DFT results

Ta6Ge2P (P-62m) was studied in PET-OMat-S (machine-learned potential), where its volume equals 16.6 Å³/atom.
FePdRhGe (F-43m, no. 216) was studied in PBEsol, where its net magnetic moment equals 0.81 μB/atom.
Within vdW-DF2, hexagonal diamond Sn (P63/mmc) (-0.5% biaxial strain in the (0001) plane) is found to have a lowest optical phonon at the zone centre (negative if imaginary) of 27.05 cm⁻¹.
Within PBEsol, Ca2P2O7 (dicalcium diphosphate) (C2/m, no. 12) is found to have a volume of 13.0 Å³/atom. When Ca2P2O7 (P41) is measured, the volume is 12.27 Å³/atom (diffraction).
NiAl3 (nickel trialuminide) (Pmmm, no. 47) was studied in PET-OMAD-S (machine-learned potential), where its shear modulus (Hill average) equals 45.38 GPa, its Young's modulus (Hill average) equals 120.5 GPa, its Poisson's ratio (Hill average) equals 0.327, its longitudinal speed of sound in a polycrystal equals 6.478 km/s, its transverse speed of sound in a polycrystal equals 3.282 km/s and its elastic Debye temperature equals 457.1 K. When NiAl3 (Pnma) is measured, the Young's modulus is 143 GPa.
Within r2SCAN, RbSnH2 (C2, no. 5) is found to have a mean electron effective mass of 0.44 m_e.
Within rVV10, Ta4Si3GeS4 (I-42m, no. 121) (remark: without LO-TO splitting) is found to have a highest zone-center phonon frequency of 456 cm-1.
Ti2In (Cmcm, no. 63) (under biaxial strain of -2.25% in the (001) plane, other dimensions fixed) was studied in HSEsol, where its density of states within about 0.2 eV of the Fermi level equals 0.460 states/eV per atom, its energy relative to the unstrained cell equals 19.42 meV/atom and its mean in-plane stress, positive in tension equals -8.272 GPa.
Within PBEsol, Rb3SbF6 (R3, no. 146) is found to have a static dielectric constant of 8.0.
Within HSE06, Li3BrICl (Cc) is found to have a computed band gap of 5.51 eV.
MgCd2O3 (P-3m1, no. 164) ((0001) in-plane biaxial strain of -1.5%) was studied in r2SCAN, where its lattice constant a equals 3.154 Å, its lattice constant c equals 8.121 Å, its density equals 7.052 g/cm³, its mean distance to the nearest neighbour equals 2.235 Å, its shortest distance from Mg to its first shell of neighbours equals 2.146 Å and its longest distance from Mg to its first shell of neighbours equals 2.146 Å.
ScSbSe3 (P21/m) was studied in rVV10, where its formation energy equals -0.95 eV/atom.
Ca2ZnCd3Ga2Al2 (C2, no. 5) (+0.75% shear, axes [001] and [010]) was studied in SevenNet-0 (machine-learned potential), where its lowest optical phonon at the zone centre (negative if imaginary) equals 33.76 cm⁻¹.
WO3 (tungstia) (Pbcm, no. 57) was studied in LDA (remark: doubtful: it includes the strain energy of another functional's geometry), where its formation energy equals -2.53 eV/atom. Experiment gives WO3 (P21/c) a formation enthalpy of -201.45 kcal/mol (298 K, yellow form).
Ca3S2Te (P-3m1) was studied in DD-r²SCANH, where its computed smallest direct gap equals 3.462 eV.
WRuIrRh (Pmmm, no. 47) was studied in PBEsol, where its formation energy equals -0.24 eV/atom.
RuAsP (Pmn2_1, no. 31) was studied in PBEsol on HSE06 bands with spin–orbit coupling, where its hole mobility at 300 K (mean over directions) equals 425.4 cm²/(V s), its hole mobility at 300 K (in the strained plane, on average) equals 401.6 cm²/(V s) and its hole mobility at 300 K (normal to the strained plane) equals 473.0 cm²/(V s).
Within PBEsol+DMFT, Ta3NbN2 (P3m1) is found to have a largest lasting moment of a d shell in the paramagnet of 0.000 μB, a largest instantaneous moment of a d shell of 1.679 μB and a mass enhancement of the quasiparticles of 1.026.
Within r2SCAN, ZrGa2Al (P4/mmm) is found to have a volume of 17.0 Å³/atom.
Within OFR2, In4PSb3 (R3m, no. 160) ((0001) in-plane biaxial strain of -3%) is found to have a density of states within about 0.2 eV of the Fermi level of 0.041 states/eV per atom.
RbInO2 (R-3m, no. 166) (with the lattice vectors of KInO2) was studied in CAM-B3LYP, where its computed band gap equals 7.04 eV.
Within PET-OMat-S (machine-learned potential), Pb3MgGeTe5 (R3m, no. 160) (with the lattice vectors of Pb3MgSnTe5) is found to have a lowest optical phonon at the zone centre (negative if imaginary) of -27.50 cm⁻¹.
Sc2NbAlC (P4/mmm) was studied in MACE-MPA-0 (machine-learned potential), where its formation energy equals -0.50 eV/atom.
Within MACE-MPA-0 (machine-learned potential), Bi4As2Se3O (Cm) is found to have a shear modulus (Hill average) of 12.18 GPa, a Young's modulus (Hill average) of 32.11 GPa, a Poisson's ratio (Hill average) of 0.318, a longitudinal speed of sound in a polycrystal of 2.489 km/s, a transverse speed of sound in a polycrystal of 1.285 km/s and an elastic Debye temperature of 141.2 K.
Within rMS-RPBEl, BiAlPAs (P-4m2, no. 115) is found to have a formation energy of -0.01 eV/atom.
GaPTe2Se2 (P1) was studied in PBEsol, where its bulk modulus equals 21 GPa.
Within GFN1-xTB (tight binding), Al5P3As2 (I-4m2) is found to have a volume of 21.5 Å³/atom.
Within HSE06, W2IrRu (Cmmm, no. 65) (remark: doubtful) is found to have a mean Fermi velocity of 6.624 10⁵ m/s.
Within PBEsol, MgCdZn2O4 (I-42m, no. 121) is found to have a lowest optical phonon at the zone centre (negative if imaginary) of 106.3 cm⁻¹.
RaPbSeO6 (P312, no. 149) was studied in HISS, where its computed band gap equals 3.70 eV.
TiNiZnIn (F-43m, no. 216) was studied in PBEsol, where its formation energy equals -0.23 eV/atom.
rock salt indium mononitride (Fm-3m, no. 225) (uniaxial [110] strain of +3%) was studied in r²SCAN+SOC, where its volume equals 12.8 Å³/atom. Experiment gives unstrained InN (P63mc) a volume of 15.39 Å³/atom (diffraction).